- InAlSb2 (indium aluminum antimonide) (P3m1), +2% strain applied along the [11-20] axis: GLLB-SC calculated min. direct gap 0.752 eV
- LaScO3 (lanthanum scandate) (P-3m1): PBEsol calculated min. direct gap 2.913 eV [experiment: LaScO3 (Pnma): band gap 6.0 eV (onset of optical conductivity)]
- Ga4PAs3 (Pm), under 2 GPa: GW (G₀W₀@PBE) calculated min. direct gap 1.504 eV [experiment: Ga4PAs3 (alloy, F-43m): band gap 1.72 eV (film, photoluminescence)]
- KMgScN2 (P-4m2), +0.8% uniaxial strain along [001]: PBEsol calculated min. direct gap 2.388 eV
- AlBN2 (R3m), +0.5% strain applied along the [0001] axis: LDA calculated min. direct gap 3.948 eV
- 8H-zinc(II) sulfide, ε_biax = -3% in the (0001) plane: HSE06@PBE calculated min. direct gap 3.214 eV [experiment: unstrained ZnS (8H, P63mc): band gap 3.83 eV]
- W3MoS8 (tungsten molybdenum sulfide) (Pmm2), ε_biax = -1.2% in the (010) plane: GW (G₀W₀@PBE) calculated min. direct gap 1.779 eV [experiment: Mo0.25W0.75S2 (alloy, P63/mmc): optical gap 1.9 eV (1 layer, reflectance contrast at room temperature)]
- GeSi4 (R3m), ε = -2.25% along [11-20], all other strain components zero: GFN1-xTB (tight binding) (remark: doubtful: the gap is so narrow that the bands may be crossed or inverted) calculated min. direct gap 0.882 eV
- Mo4SSe7 (Pm): HSE06@PBE calculated min. direct gap 1.529 eV
- Ti5SiN8 (I-4): HSEsol calculated min. direct gap 2.242 eV
- WS2, sheet: HSE06@PBE calculated min. direct gap 2.492 eV
- Al3As2Sb (P3m1), +0.75% strain applied along the [0001] axis: GW (G₀W₀@PBE) calculated min. direct gap 1.267 eV
- RbAu3O2 (rubidium gold oxide) (P-3m1): GW (G₀W₀@PBE) calculated min. direct gap 2.965 eV
- wurtzite aluminum antimonide: PBEsol calculated min. direct gap 0.956 eV [experiment: AlSb (F-43m): smallest direct gap 2.22 eV (300 K, optical)]
- InB5P6 (P-62m), under 2 GPa: PBE+D3(BJ) (remark: doubtful: the gap is so narrow that the bands may be crossed or inverted) calculated min. direct gap 0.198 eV
- Sn3Ge3N8 (P-6), -3% biaxial strain in the (0001) plane, other dimensions held: PBE+D3(BJ) calculated min. direct gap 1.160 eV